Task: estimate the PBEsol+D3(BJ) result for ordered Ga$_{0.5}$Al$_{0.5}$P [Cm] (+1.2% strain applied along the [010] axis).
Answer: hole mass (harmonic mean over directions) 0.351 m_e

Measurements on CoSi2 (Fm-3m) find a volume of 12.87 Å³/atom (diffraction).
Task: estimate the GFN1-xTB (tight binding) result for fluorite-type CoSi$_2$.
Answer: volume 13.7 Å³/atom

Task: estimate the PBE result for B2 AgMg [Pm$\bar{3}$m] (remark: without LO-TO splitting).
Answer: top optical phonon 195 cm-1

In experiments on SnO2 (P42/mnm), the band gap is 3.6 eV (bulk).
Task: estimate the GW (G0W0 from PBE) result for rutile SnO$_2$ [P4$_2$/mnm].
Answer: calculated band gap 1.97 eV

Task: estimate the revPBE+D3(BJ) result for ordered CdSe$_{0.5}$Te$_{0.5}$ [R3m] (under biaxial strain of +2% in the (0001) plane, other dimensions fixed).
Answer: calculated band gap 0.32 eV

Q: What does rSCAN give for ordered Sc$_{0.5}$Al$_{0.5}$N [R$\bar{3}$m] (+2% strain applied along the [11$\bar{2}$0] axis) (remark: doubtful)?
A: The mean electron mass is 0.39 m_e.

Q: What does PET-MAD-S 1.6 (machine-learned potential) give for ordered Sn$_{0.5}$Ge$_{0.25}$Si$_{0.25}$ [R3m] (+2.4% strain applied along the [11$\bar{2}$0] axis)?
A: The volume is 28.5 Å³/atom.

Task: estimate the PBEsol result for Rb$_2$ZnCoCl$_6$ [P$\bar{3}$m1].
Answer: net moment 0.30 μB/atom

Task: estimate the HSE06 result for a sheet of CrSBr.
Answer: calculated band gap 2.02 eV

Q: What does LDA give for Nb$_3$Mo$_3$Al$_2$ [R32]?
A: The density of states within about 0.2 eV of the Fermi level is 0.941 states/eV per atom.

Task: estimate the MEAM (force field) result for Ni$_5$Pd$_3$ [I4/mmm].
Answer: volume 12.7 Å³/atom

Q: What does SCAN give for rhombohedral Sb (biaxial ε$_∥$ = +2%, (0001) plane) (remark: doubtful)?
A: The density of states within about 0.2 eV of the Fermi level is 0.123 states/eV per atom.

Task: estimate the PBE result for VWO$_5$ [Pmm2].
Answer: density of states within about 0.4 eV of the Fermi level 0.244 states/eV per atom, spin polarisation near the Fermi level 22.41 % and largest spin moment on one atom 0.568 μB

Q: What does LDA give for ordered ScIn$_{0.5}$Ga$_{0.5}$O$_3$ [P$\bar{3}$m1] (biaxial ε$_∥$ = -2%, (0001) plane)?
A: The volume is 11.4 Å³/atom.

In experiments on PdFe (P4/mmm), a = 2.73, c = 3.73 Å (L1_0, small primitive tetragonal cell).
Task: estimate the PBE result for L10 PdFe [P4/mmm].
Answer: density 9.740 g/cm³, mean distance to the nearest neighbour 2.687 Å, lattice constant a 2.709 Å, lattice constant c 3.770 Å and mean distance from the Pd site to its 12 nearest neighbours 2.695 Å

Task: estimate the PBEsol result for ZrTiO4 [Pmn21] (+1.6% biaxial strain in the (010) plane, other dimensions held).
Answer: mean in-plane stress, positive in tension 4.215 GPa

Q: What does PBEsol give for PtSi [P6$_3$/mmc] (remark: doubtful: it includes the strain energy of another functional's geometry)?
A: The energy relative to the Pnma structure is 121.8 meV/atom.

Q: What does PET-OMat-S (machine-learned potential) give for Cu6GaBi [Pmm2]?
A: The lowest optical phonon at the zone centre (negative if imaginary) is 53.30 cm⁻¹.

Task: estimate the GFN1-xTB (tight binding) result for Al8P7As [R3] (remark: without LO-TO splitting).
Answer: top optical phonon 397 cm-1

Task: estimate the rigid-ion Morse (force field) result for TiSi$_3$O$_8$ [Cmmm].
Answer: volume 8.9 Å³/atom

Task: estimate the PBE result for a nanosheet of CuI (+3% in-plane uniaxial strain perpendicular to the shortest lattice vector, other dimensions fixed).
Answer: electron affinity 2.73 eV

Q: What does PBE give for Fe$_5$Co$_3$ [Im$\bar{3}$m]?
A: The net moment is 2.31 μB/atom.

Task: estimate the PBEsol result for HfW$_2$Mo$_3$N$_6$ [P$\bar{3}$m1].
Answer: density of states within about 0.4 eV of the Fermi level 0.392 states/eV per atom

Task: estimate the PBE result for Pb$_2$ZrSnO$_6$ [Pmm2] (+1.5% strain applied along the [100] axis).
Answer: mean electron mass 0.36 m_e